Formula & Space group & Case & experimental value & Theory & Remark & Result \\
\hline
NbW4Mo2 & Fmm2 & - & - & DFT (PBEsol) & - & atomic volume 15.8 Å^3/atom \\
Hf$_8$CN$_4$ & R$\bar{3}$m, no. 166 & $\mathrm{Zr_{Hf}}$ (3-fold site), 1/32 substitution & - & DFT (r2SCAN) & - & a-axis length 6.419 angstrom; unit cell dimension c 15.78 angstrom; mean dopant–neighbour distance over the 3 closest atoms 2.283 angstrom; change in average atomic volume 0.145 % \\
ordered Ba$_{0.5}$Sr$_{0.125}$Ca$_{0.375}$ & P4/mmm, no. 123 & $\mathrm{Va_{Ba}}$ (q = 0), pure-element reservoirs, 32-atom supercell & - & r²SCAN+D3(BJ) & - & energy of formation 1.28 eV \\
Ir3B2 & Fdd2 & neutral He interstitial, 30-atom cell & - & DFT (r2SCAN) & - & electronic density of states near the Fermi level (within about 0.4 eV) 0.502 states/eV per atom \\
Fe$_3$Pt$_2$Ni & P4/mmm, no. 123 & - & - & HISS & - & magnetization M 1.85 μB per atom \\
Na$_3$TeH & P6$_3$/mmc, no. 194 & $\mathrm{As_{Te}}$, 1/6 substitution & - & PBEsol+D3(BJ) & - & total magnetic moment per cell 0.999 μB; largest local spin magnetic moment μ$_{spin}$ 0.287 μB \\
Au$_2$Ag$_7$InSn$_2$ & Amm2, no. 38 & - & - & DFT (r2SCAN) & - & a-axis length 9.457 angstrom; lattice constant b 3.046 angstrom; unit cell dimension c 16.03 angstrom \\
Zr$_2$N(10$\bar{1}$0) slab & P$\bar{3}$m1, no. 164 & 11.3-Å-thick slab & - & hybrid DFT (HSE06) & - & computed VBM–CBM gap 0.00 eV \\
IrRhZnAl & F$\bar{4}$3m, no. 216 & - & - & OFR2 & - & electronic density of states near the Fermi level (within about 0.2 eV) 0.256 states/eV per atom; average electron speed at the Fermi level 8.918 10⁵ m/s \\
Ba$_3$CrN$_3$(0001) slab & P6$_3$/m, no. 176 & 10.8-Å-thick slab & - & DFT (r2SCAN) & - & computed lowest direct bandgap 0.314 eV \\
Ba$_2$CoAgN & P4/mmm, no. 123 & $\mathrm{Zn_{Co}}$, 1/6 substitution & - & DFT (r2SCAN) & - & electronic density of states near the Fermi level (within about 0.4 eV) 0.482 states/eV per atom \\
InPd4Sb3 & - & (010) film, about 11 Å thick (on the ordered crystal's own axes), with P for the outermost Sb & - & hybrid DFT (HSE06) & - & computed VBM–CBM gap 0.00 eV \\
Pt$_2$Ni$_2$CuRu$_3$ & I4mm, no. 107 & - & - & MACE-MPA-0 (machine-learned potential) & - & G$_{Hill}$ 101.6 GPa; Hill-averaged Young's modulus 264.8 GPa; maximum zone-centre vibrational frequency of the computational cell 216.7 cm⁻¹; PtNiCu$_2$–PtNiRu$_2$ mixing energy (P4mm endmembers as reference) 94.24 meV atom⁻¹; Hill-averaged Poisson ratio 0.304; speed of sound (longitudinal, polycrystalline) 5.161 km s⁻¹ \\
Si$_5$C$_3$ & P3m1, no. 156 & $\mathrm{Va_{C}}$ (q = 0) (site 2 of 3), supercell size: 32 atoms, chemical potential limit: Si-rich & - & hybrid DFT (HSE06) & doubtful: it includes the strain energy of another functional's geometry & energy of formation -1.02 eV \\
Ga$_8$Sn & I4/mmm, no. 139 & - & - & DFT (PBEsol) & - & atomic volume 19.0 Å^3/atom \\
AgHg2AlS4 & Ama2 & - & - & hybrid DFT (HSE06) & - & computed VBM–CBM gap 1.29 eV \\
Mg2Pd3Pb & C2/m & - & - & SG4 & - & atomic volume 16.8 Å^3/atom \\
NaInSe$_2$ & R$\bar{3}$m, no. 166 & - & volume 23.79 Å³/atom (diffraction) & DFT (r2SCAN) & - & atomic volume 24.0 Å^3/atom \\
LuAgSn & P63mc & (10-10) surface, 8.0 Å film & - & optB88-vdW & - & workfunction 4.59 eV \\
Pt$_3$TeS$_5$ & - & 2D sheet & - & SG4 & doubtful & valence band maximum below the vacuum level 5.22 eV \\
AlN & Fm-3m & Cl substituting for N, 12.5% Cl & - & DFT (PBEsol) & doubtful & total magnetic moment per cell 0.336 μB; largest local spin magnetic moment μ$_{spin}$ 0.044 μB \\
Mg5HfAu6 & C2/m & (100) surface, 7.0 Å film & - & hybrid DFT (HSE06) & - & computed VBM–CBM gap 0.00 eV \\
CdZn2Se3 & P31m & (10-10) surface, 18.4 Å film & - & DFT (r2SCAN) & - & electron affinity χ 4.02 eV \\
Rb$_2$Ag$_2$ZrSe$_2$Te$_2$ & C2, no. 5 & - & - & hybrid DFT (HSE06) & - & computed maximum bandgap in the neighbourhood of the Fermi energy 2.441 eV; computed HOMO-LUMO gap 2.441 eV \\